DFT results

According to vdW-DF2, L12 In3Yb has an E_form of -0.23 eV atom⁻¹.
According to r2SCAN, GdScO3 (gadolinium scandate) (Pnma, orthorhombic) has a lattice constant a of 5.750 angstrom, a cell length b of 7.944 angstrom and a lattice parameter c of 5.479 angstrom. As measured, it has a = 5.481, c = 7.929 Å (orthorhombic perovskite, Pbnm setting, on the paper's own axes).
At the vdW-DF3-opt2 level, the chromium boride Cr3B4 (Immm, orthorhombic) shows a lattice constant a of 2.929 angstrom, a cell length b of 2.906 angstrom and a lattice parameter c of 12.972 angstrom. When it is measured, a = 2.952, b = 2.986, c = 13.02 Å (diffraction, on the paper's own axes).
At the revTPSS level, zinc-blende indium arsenide shows a shear modulus (isotropic average) of 25.3 GPa, an isotropic Young's modulus of 65.5 GPa, a Poisson's ratio of a randomly oriented polycrystal of 0.293, a single-crystal elastic constant C11 of 74.6 GPa, a single-crystal elastic constant C12 of 41.7 GPa and a single-crystal elastic constant C13 of 41.7 GPa. As measured, it has a shear modulus of 31.4 GPa (zincblende, isotropic polycrystal average), a Young's modulus of 76 GPa (polycrystal), a Poisson's ratio of 0.3, a C11 of 83.29 GPa (zinc blende, 300 K) and a C12 of 45.3 GPa (single crystal, 300 K).
At the optB88-vdW level, Ca2CuO3 (Immm) shows a shear modulus (isotropic average) of 66.0 GPa, an isotropic Young's modulus of 167 GPa, a Poisson's ratio of a randomly oriented polycrystal of 0.266, a single-crystal elastic constant C11 of 184 GPa, a single-crystal elastic constant C12 of 35.5 GPa and a single-crystal elastic constant C13 of 47.2 GPa.
At the r²SCAN0 level, Er2Ba3P4S16 (Pbcn, orthorhombic) (remark: 4f levels left out) shows a calculated band gap Eg of 4.40 eV.
At the G₀W₀@PBE level, chalcopyrite silver aluminum telluride (after r2SCAN+rVV10 structural relaxation) shows a calculated minimum direct band gap of 2.07 eV. Experimentally, it has a band gap of 2.2 eV (chalcopyrite).
At the HSE06 level, Ba3NiTa2O9 (barium nickel tantalate) (P-3m1, trigonal) (r2SCAN-D4 optimized structure) (remark: on the structure from r²SCAN+D4, of the electrons alone, at long wavelengths) shows a real part of the refractive index of 2.09 and a birefringence of 0.0141.
At the LDA level, BiTeI (P3m1) shows an E_form of -0.33 eV atom⁻¹. Experiment gives it a formation enthalpy of -82.58 kJ/mol (298 K, EMF data of Aliev and Babanly 2008).
According to G₀W₀@r²SCAN, α-FeP4 (P21/c) (on the r2SCAN structure) has a calculated band gap Eg of 1.28 eV. In experiments on it, the band gap is 0.32 eV (monoclinic, 300 K, thermal gap, twice the resistivity activation energy, resistivity vs temperature).
According to r²SCAN+D4, SmAlO3 (Pnma) has a shear modulus (isotropic average) of 127 GPa, an isotropic Young's modulus of 315 GPa, a Poisson's ratio of a randomly oriented polycrystal of 0.242, a single-crystal elastic constant C11 of 322 GPa, a single-crystal elastic constant C12 of 109 GPa and a single-crystal elastic constant C13 of 117 GPa. Measurements on SmAlO3 (Pnma) find a shear modulus of 123 GPa (perovskite, isotropic aggregate value).
According to B3LYP, wurtzite zinc sulfide has an E_form of -1.02 eV atom⁻¹. Experiment gives ZnS (zincblende, F-43m) a formation enthalpy of -206 kJ/mol (298.15 K).
According to BLYP, spinel zinc ferrite (Fd-3m, cubic) has a highest Γ-point phonon frequency including LO-TO splitting of 575 cm-1.
According to BLYP, the thulium zinc sulfide Tm2ZnS4 (Pnma, orthorhombic) has a V/N of 24.5 Å³ per atom. Experiment gives it a volume of 23.21 Å³/atom (diffraction).
At the LDA level, double perovskite TaAlCa2O6 (remark: of the electrons alone, at long wavelengths) shows a real part of the refractive index of 2.09 and a birefringence of 0.0195.
According to r²SCAN0, GaDy4SbS9 (Aea2, orthorhombic) (remark: 4f levels left out) has a calculated minimum direct band gap of 4.12 eV. Experimentally, it has a band gap of 2.58 eV (orthorhombic).
At the revTPSS level, tetragonal zircon bismuth vanadate shows a V/N of 14.5 Å³ per atom. In experiments on it, the volume is 14.63 Å³/atom (diffraction).
At the evGW0 level, cubic potassium tantalate (based on the r2SCAN crystal structure) shows a calculated minimum direct band gap of 4.82 eV. In the lab, it shows a smallest direct gap of 4.15 eV (295 K, spectroscopic ellipsometry).
At the r²SCANh level, the cesium silver telluride CsAg5Te3 (P42/mnm, tetragonal) (after r2SCAN+rVV10 structural relaxation) shows a calculated band gap Eg of 0.64 eV.
At the B3LYP level, YSi2 (yttrium disilicide) (P6/mmm, hexagonal) shows a V/N of 19.8 Å³ per atom. In experiments on YSi2 (P6/mmm), the volume is 17.53 Å³/atom (diffraction).
According to optB86b-vdW, HfMo2 intermetallic (Fd-3m, cubic) has a net magnetization of 0.00 μB/atom.
According to r²SCAN+D4, LuNi (Pnma) has an E_form of -0.44 eV atom⁻¹. Measurements on LuNi (Pnma) find a formation enthalpy of -94.59 kJ/mol (powder, high-temperature direct synthesis calorimetry).
At the r2SCAN level, tetragonal BiOI (P4/nmm) shows a binding energy per atom relative to free atoms of 3.17 eV atom⁻¹.
According to r2SCAN, VNa3B6O13 (P212121, orthorhombic) has an E_form of -2.55 eV atom⁻¹.